Simulation summary

With r2SCAN+D4, we obtain for rhombohedral ordered Li0.5Na0.5Cl [R-3m] (9 GPa) a theoretical lowest direct band-gap energy E_dir of 7.537 eV.
With HSE, we obtain for orthorhombic cesium lead cadmium bromide (Cs2PbCdBr6) [Pmm2] (+2.4% [010] uniaxial strain) a theoretical lowest direct band-gap energy E_dir of 2.628 eV.
Calculations on matlockite-type SrFBr [P4/nmm] (+1.8% shear strain between [001] and [110]) with HSE06@PBE yield a theoretical lowest direct band-gap energy E_dir of 6.390 eV.
With GGA-PBE, we obtain for cubic lead titanium tin oxide (Pb2TiSnO6) [Fm-3m] (-1% [110] uniaxial strain) a theoretical lowest direct band-gap energy E_dir of 2.610 eV.
Calculations on tetragonal Li2BiSbO6 [P4/m] with HSEsol yield a theoretical lowest direct band-gap energy E_dir of 1.407 eV.
Calculations on monoclinic scandium yttrium indium nitride (Sc4YInN6) [Pm] with r²SCAN yield a theoretical lowest direct band-gap energy E_dir of 0.938 eV.
Calculations on rhombohedral indium scandium oxide (In3ScO6) [R3] with GGA-PBE yield a theoretical lowest direct band-gap energy E_dir of 2.330 eV.
Calculations on tetragonal strontium magnesium oxide (SrMgO2) [P4/mmm] with PBE0@PBE yield a theoretical lowest direct band-gap energy E_dir of 4.234 eV.
With HSE06@PBE, we obtain for cubic lithium lutetium aluminum selenide (LiLu4AlSe8) [F-43m] (ε_biax = -2.4% in the (110) plane) a theoretical lowest direct band-gap energy E_dir of 1.302 eV.
With HSE06@PBE, we obtain for rhombohedral calcium lead fluoride (CaPbF4) [R-3m] (ε_biax = +1% in the (0001) plane) a theoretical lowest direct band-gap energy E_dir of 6.235 eV.
With GGA-PBEsol, we obtain for Ba2Zr6BCl17 [I4/m] (+2.4% biaxial strain in the (110) plane, other dimensions held) a theoretical lowest direct band-gap energy E_dir of 1.157 eV.
With PBEsol0, we obtain for orthorhombic strontium zirconium trioxide (SrZrO3) [Imma] a theoretical lowest direct band-gap energy E_dir of 5.928 eV.
With RPBE, we obtain for ScInO3 [R32] (-1.5% biaxial strain in the (0001) plane) a theoretical lowest direct band-gap energy E_dir of 2.926 eV.
With GGA-PBEsol, we obtain for rhombohedral strontium scandium hafnium oxide (SrSc2HfO6) [R32] a theoretical lowest direct band-gap energy E_dir of 2.889 eV.
Calculations on hexagonal hafnium(IV) selenide (HfSe2) [P63/mmc] with r2SCAN+rVV10 yield a theoretical lowest direct band-gap energy E_dir of 1.079 eV. In the lab, HfSe2 (1T, P-3m1) shows a smallest direct gap of 2.02 eV (reflectivity).
With r2SCAN0, we obtain for In4AlBAs6 [P3m1] a theoretical lowest direct band-gap energy E_dir of 0.576 eV.
Calculations on tetragonal ordered Ti0.25Zr0.75O2 [I4/mmm] (2 GPa) with HSE yield a theoretical lowest direct band-gap energy E_dir of 3.344 eV.
With HSE06@PBE, we obtain for wurtzite beryllium monoxide a theoretical lowest direct band-gap energy E_dir of 9.508 eV. Experiment gives BeO (P63mc) a band gap of 10.6 eV.
With HSE06@PBE, we obtain for trigonal ordered In0.5Ga0.25Al0.25N [P3m1] (+1.6% biaxial (0001) strain at constant perpendicular cell length) a theoretical lowest direct band-gap energy E_dir of 1.451 eV.
With PBE+D3(BJ), we obtain for cubic magnesium silver sulfide (Mg3Ag2S4) [P-43m] a theoretical lowest direct band-gap energy E_dir of 1.323 eV.
With r²SCAN, we obtain for cubic potassium mercury chloride (KHgCl3) [Pm-3m] (1 GPa) (remark: doubtful: the gap is so narrow that the bands may be crossed or inverted) a theoretical lowest direct band-gap energy E_dir of 1.708 eV.
Calculations on orthorhombic SnSSe [I212121] with HSE06@PBE yield a theoretical lowest direct band-gap energy E_dir of 2.416 eV.
Calculations on a sheet of W3MoS8 (+2% uniaxial strain in its plane, at right angles to a shortest lattice vector) with HSE06@PBE yield a theoretical lowest direct band-gap energy E_dir of 2.288 eV.
With r²SCAN, we obtain for orthorhombic indium gallium aluminum antimonide (InGaAlSb3) [Imm2] a theoretical lowest direct band-gap energy E_dir of 0.625 eV.